{"compound": "KMnBr3", "space_group": "Pnma", "method": "r²SCAN+U+rVV10", "net magnetic moment [μB per atom]": 0.00}
{"compound": "KAl2I7", "space_group": "I41", "system": "no spin", "method": "DFT (PBE)", "density [g/cm³]": 1.86, "cohesive energy [eV/atom]": 2.55}
{"compound": "AgHgMo2F16", "space_group": "P-1", "method": "r²SCAN+U", "density [g/cm³]": 4.14, "energy above competing phases [meV/atom]": 53}
{"compound": "SrMnSiTe4", "space_group": "I-4", "method": "DFT (PBEsol)", "volume [Å³ per atom]": 31.8}
{"compound": "KMg2Si2", "space_group": "I4/mmm", "method": "DFT (PBE)", "net magnetic moment [μB per atom]": 0.00}
{"compound": "LiBeBO3", "space_group": "P63/m", "method": "DFT (r2SCAN)", "volume [Å³ per atom]": 8.4, "lab value": "LiBeBO3 (P-1): volume = 8.54 Å³/atom (293 K, diffraction)"}
{"compound": "Ba2Co2O5", "space_group": "C2", "method": "r²SCAN+U", "density [g/cm³]": 5.55, "energy above competing phases [meV/atom]": 10}
{"compound": "CsSnBSe3", "space_group": "Pm", "method": "r²SCAN+rVV10", "density [g/cm³]": 4.02, "cohesive energy [eV/atom]": 3.73}